Simulation summary

Compound & Space group & Case & Functional & Remark & Theoretical minimum direct band gap [eV] & expt. \\
\hline
ZrSiO4 & No. 65 & - & DFT (PBEsol) & - & 1.365 & - \\
rock-salt CsCl & - & - & GW (G0W0 from PBE) & - & 7.657 & CsCl (Pm-3m): band gap = 8.3 eV \\
NaTaO3 & R3c & - & HSE06 hybrid DFT & - & 4.235 & NaTaO3 (perovskite, Pnma): band gap = 4.0 eV (approximate) \\
Pb2SnTiO6 & No. 99 & - & HSE06 hybrid DFT & - & 3.342 & - \\
SnPb3Se3Te & No. 6 & - & HSE06@PBE & doubtful: the step to a band edge, which was taken from another method's bands, may not hold here & 0.453 & - \\
CaAl2TiO6 & R32 & - & HSE06 hybrid DFT & - & 3.457 & - \\
ZrGeSiO6 & No. 3 & at p = 10 GPa & HSE06@PBE & - & 6.502 & - \\
BaPbZr2O6 & No. 25 & -1% [010] uniaxial strain & HSE06@PBE & doubtful: the k-points may have missed a band edge, or a crossing of bands & 5.348 & - \\
ordered SrZr0.5Ti0.5O3 & No. 225 & - & DFT (PBE) & - & 2.352 & - \\
InGa3P4 & Cm & +2.4% biaxial strain in the (100) plane & DFT (PBE) & - & 0.627 & - \\
AlN & P63/mmc & started as NiAs type & DFT (PBE) & - & 4.844 & AlN (F-43m): smallest direct gap = 5.93 eV (film, spectroscopic ellipsometry) \\
Bi4PO4Br & No. 12 & - & PW91 & - & 0.450 & - \\
LiRhO2 & No. 166 & - & RPBE & - & 1.217 & - \\
Cd2ZnS3 & No. 156 & same cell size and shape as Cd2ZnSe3 & PBE0@PBE & - & 2.440 & - \\
Li3As & No. 225 & - & GW (G0W0 from PBEsol) & - & 3.281 & - \\
LaSO & No. 64 & -1.5% biaxial strain parallel to (001) & r2SCAN meta-GGA & - & 2.430 & - \\
SrZrO2Se & P4/mmm & on the lattice of SrZrO2S & DFT (PBE) & - & 2.098 & - \\
Ga3AlAs3Sb & Pmm2 & - & HSEsol & - & 1.091 & - \\
GaScSi2O7 & No. 5 & - & HSE06 hybrid DFT & - & 5.853 & - \\
SnCdO2 & No. 99 & - & HSE06@PBE & - & 1.458 & - \\
B3 AlAs & - & +1.6% biaxial strain parallel to (110) & RPBE & - & 1.450 & unstrained AlAs (zinc blende, F-43m): smallest direct gap = 2.9 eV (photoresponse of surface barrier contact) \\
HfSiO4 & P4/mmm & - & LAK & - & 0.818 & - \\
ordered InTe0.5Se0.5 & No. 160 & - & revPBE & - & 0.161 & - \\
LaBiGa2O6 & P-3m1 & on the lattice of LaBiAl2O6 & DFT-LDA & - & 2.559 & - \\
wurtzite Si0.5Ge0.5 & No. 186 & - & DFT (PBEsol) & - & 0.294 & - \\
SbF3 & No. 221 & - & HSE06 hybrid DFT & - & 2.474 & - \\
NaCuSe & P4/nmm & -2.4% uniaxial strain along [110] & HSE06 hybrid DFT & - & 1.278 & - \\
ScGaNb2O8 & No. 21 & - & HSE06 hybrid DFT & - & 3.332 & - \\
Ba3SrNb2O9 & P63/mmc & - & DFT (PBE) & - & 3.423 & - \\
Nb2O5 & No. 55 & +1.5% biaxial strain parallel to (010) & HSE06@PBE & - & 4.332 & unstrained Nb2O5 (orthorhombic, Pbam): band gap = 3.5 eV \\
ordered Ge0.375Si0.625 & No. 160 & - & HSE06 hybrid DFT & - & 1.584 & - \\
Ga3B2N5 & I-4m2 & +1.5% shear strain between [001] and [110] & PBE0 & - & 5.047 & - \\